Re4STe7 (space group P3m1) by HSE06 (remark: doubtful) → net magnetic moment μ 0.25 μ_B/atom
Mn3GaN (space group No. 123), (001) biaxial strain, ε = +3% by PBEsol (remark: not the ground state) → net magnetic moment μ 0.00 μ_B/atom
Fe3Si (space group P63/mmc) by PBEsol → net magnetic moment μ 1.16 μ_B/atom; vs observed: Fe3Si (Fm-3m): saturation moment per atom = 1.2 μB (saturation magnetization)
NiPt (space group No. 166), moments aligned ferromagnetically by SCAN → net magnetic moment μ 0.55 μ_B/atom; vs observed: NiPt (disordered, Fm-3m): saturation moment per atom = 0.25 μB (disordered, vibrating sample magnetometer)
FeCoNi (space group No. 156), (0001) biaxial strain, ε = +0.5% by PBE → net magnetic moment μ 1.60 μ_B/atom; vs observed: unstrained Fe0.333Co0.333Ni0.333 (alloy, Fm-3m): saturation moment per atom = 1.702 μB (5 K, SQUID magnetometry)
CrPCl, two-dimensional crystal by HSEsol → net magnetic moment μ 0.67 μ_B/atom
rocksalt TmN by SCAN → net magnetic moment μ 1.00 μ_B/atom
Fe3Co3Ni2 (space group No. 47) by r2SCAN → net magnetic moment μ 1.85 μ_B/atom
CoNiCu2 (space group P3m1), -2.4% biaxial strain in the (0001) plane, other dimensions held by PBEsol → net magnetic moment μ 0.44 μ_B/atom
MnCdTe2 (space group R3m) by PBEsol (remark: not the ground state) → net magnetic moment μ 1.25 μ_B/atom
CoIr2 (space group No. 164) by PBE → net magnetic moment μ 0.52 μ_B/atom
MnNiP (space group P-62m) by PBE → net magnetic moment μ 0.79 μ_B/atom
FeCo3 (space group No. 123) by revPBE → net magnetic moment μ 1.81 μ_B/atom
MoSn2S6 (space group C2/m), -3.6% biaxial strain in the (001) plane by rSCAN → net magnetic moment μ 0.15 μ_B/atom
CuGaO2 (space group No. 156), P = 4 GPa by PBE → net magnetic moment μ 0.03 μ_B/atom
MgOsO3 (space group R-3) by LDA → net magnetic moment μ 0.01 μ_B/atom
CdFeO2 (space group No. 123) by HSE06 → net magnetic moment μ 1.00 μ_B/atom
YFe2 (space group No. 227) by RPBE → net magnetic moment μ 0.98 μ_B/atom; vs observed: saturation moment per atom = 0.97 μB
AgCrOF3 (space group P21) by PBE+U → net magnetic moment μ 0.33 μ_B/atom
NiFe (space group No. 221), keeping the NiZn lattice by PBEsol → net magnetic moment μ 1.76 μ_B/atom; vs observed: unstrained NiFe (alloy, Fm-3m): saturation moment per atom = 1.64 μB (magnetic induction)
TiTaO4 (space group Cmmm), -1% biaxial strain in the (100) plane by LDA → net magnetic moment μ 0.00 μ_B/atom
CuO2 (space group No. 227), (001) biaxial strain, ε = -1% by PBE → net magnetic moment μ 0.33 μ_B/atom
Sr2HfFeO6 (space group No. 225), (001) biaxial strain, ε = -1.6% by AM05 → net magnetic moment μ 0.20 μ_B/atom
B2 TiCo, -2.25% axial strain along [111] at fixed cross-section by PBE → net magnetic moment μ 0.38 μ_B/atom
Ti3TaO8 (space group P2/m) by r2SCAN → net magnetic moment μ 0.08 μ_B/atom
MnZnTe2 (space group No. 160) by LDA (remark: not the ground state) → net magnetic moment μ 1.24 μ_B/atom
Fe4O3F5 (space group No. 63) by PBE+U → net magnetic moment μ 0.08 μ_B/atom
VP2O7 (space group No. 4) by PBE+U → net magnetic moment μ 0.10 μ_B/atom
PtPdNi2 (space group Cm), spins alternating (100) planes by PBEsol → net magnetic moment μ 0.03 μ_B/atom
CoRh3 (space group No. 65), keeping the CoCu3 lattice by vdW-DF-C09 → net magnetic moment μ 0.41 μ_B/atom
Fe3Co3Mg2C2 (space group No. 99) by PBE → net magnetic moment μ 0.51 μ_B/atom
VW2NbS8 (space group No. 25) by r2SCAN+rVV10 → net magnetic moment μ 0.15 μ_B/atom